Computed values

Compound & Symmetry & Case & Functional & Result & experiment \\
\hline
fluorite-type magnesium fluoride & Fm-3m & - & r2SCAN & atomic volume 10 Å³/atom & MgF2 (P42/mnm): volume = 10.73 Å³/atom (diffraction) \\
B20 MnSi & P213 & +1% biaxial strain in the (111) plane & PBE & density of states within about 0.2 eV of the Fermi energy 0.627 states/eV per atom; spin polarization near E_F -52.34 %; largest local spin magnetic moment μ_spin 1.020 Bohr magnetons; energy difference ΔE with respect to the unstrained lattice 3.075 meV/atom; average in-plane stress (tensile positive) 4.272 GPa & unstrained MnSi (B20, P213): ordered moment = 0.4 μB (for Mn, approximate, low-temperature helical phase) \\
monoclinic Ga2AlBN4 & Pm & - & rSCAN & atomic volume 10 Å³/atom & - \\
orthorhombic LiGaSSe & I212121 & - & PBE & calculated band gap E_g 2.5 eV & - \\
cubic perovskite CsCaF3 & Pm-3m & +1% biaxial strain in the (001) plane & PET-OMAD-S+D3(BJ) (machine-learned potential) & atomic volume 18 Å³/atom & - \\
monoclinic Hf3S4Se2 & Cm & (010) in-plane biaxial strain of +1%, no out-of-plane cell relaxation & PBE+D3(BJ) & hole effective mass (harmonic mean over directions) 0.299 m₀; energy difference ΔE with respect to the unstrained lattice 1.182 meV/atom; average in-plane stress (tensile positive) 0.932 GPa & - \\
tetragonal Ba2HfPbO6 & P4/mmm & - & PBE & formation enthalpy -2.5 eV/atom & - \\
hexagonal NiIn2TiO6 & P-6m2 & - & PET-OMat-S (machine-learned potential) & min. optical phonon freq. at Γ (imag. as negative) -36.53 cm⁻¹ & - \\
orthorhombic GeSiO4 & Cmmm & +1% equibiaxial strain in (001) & LDA & calculated lowest direct band-gap energy E_dir 2.748 eV & - \\
perovskite-type RbNbO3 & Amm2 & +2.4% uniaxial strain along [001], other dimensions held & PET-OMat-S (machine-learned potential) & energy difference ΔE with respect to the unstrained lattice 2.518 meV/atom; tension-positive uniaxial stress 2.187 GPa & - \\
ZrCd3 & Pm-3m & - & PBEsol & density of states within about 0.2 eV of the Fermi energy 0.788 states/eV per atom; avg. Fermi velocity v_F 3.931 10⁵ m/s; arithmetic mean of the Voigt and Reuss shear moduli 36.49 GPa; E_Hill 96.57 GPa; C11 114.9 GPa; C12 79.33 GPa & - \\
monoclinic RuNi2Cu2 & C2/m & - & LDA & density of states within about 0.2 eV of the Fermi energy 1.541 states/eV per atom; spin polarization near E_F -6.30 %; largest local spin magnetic moment μ_spin 0.313 Bohr magnetons & - \\
VNbSe4 & Cmmm & +1% biaxial strain in the (001) plane & LDA & density of states within about 0.2 eV of the Fermi energy 0.760 states/eV per atom; largest local spin magnetic moment μ_spin 0.000 Bohr magnetons & - \\
γ-TiCu & - & - & r2SCAN & atomic volume 14 Å³/atom & volume = 14.22 Å³/atom (diffraction) \\
CuAu-ordered Ga2PAs & P-4m2 & -3% equibiaxial strain in (001) & PBE+SOC & energy difference ΔE with respect to the unstrained lattice 16.16 meV/atom; average in-plane stress (tensile positive) -3.970 GPa & - \\
tetragonal Hg2V2OF6 & I41/amd & - & r2SCAN & net magnetic moment μ 0.0 μB per atom & - \\
orthorhombic indium oxybromide (InOBr) & Pmmn & +3% [010] uniaxial strain & PBE+D3(BJ) & min. optical phonon freq. at Γ (imag. as negative) 50.31 cm⁻¹; average ε_∞ 4.200; polarization-averaged long-wavelength refractive index 2.049 & - \\
trigonal IrCoNiAl3 & P3m1 & - & PBEsol & orientationally averaged ρλ figure of merit 10.73 10⁻¹⁶ Ω m²; ρ_0λ within the basal plane 10.66 10⁻¹⁶ Ω m²; ρλ figure of merit for c-axis transport 10.89 10⁻¹⁶ Ω m² & - \\
monoclinic Mg2Sc2AlGaO8 & Pm & +0.8% [100] uniaxial strain & LDA & maximum distance from Ga to its first-shell neighbors 1.928 angstrom; mean transverse normal strain -0.269 % & - \\
LiAg2PS4 & I-42m & - & PET-OMat-S (machine-learned potential) & min. optical phonon freq. at Γ (imag. as negative) 43.67 cm⁻¹ & - \\
trigonal Sn4C3Ge & P3m1 & +1.5% equibiaxial strain in (11-20) & r2SCAN & density of states within about 0.2 eV of the Fermi energy 0.260 states/eV per atom & - \\
orthorhombic tantalum pentoxide (Ta2O5) & Pmmn & +3% uniaxial deformation along [001], cell otherwise fixed & GLLB-SC & hole effective mass (harmonic mean over directions) 2.526 m₀ & - \\
CuAu-I AlGaAs2 & - & -3% equibiaxial strain in (110) & r2SCAN & calculated lowest direct band-gap energy E_dir 1.515 eV & - \\
B2 PtAl & Pm-3m & - & PBE & density of states within about 0.2 eV of the Fermi energy 0.334 states/eV per atom; avg. Fermi velocity v_F 10.11 10⁵ m/s & - \\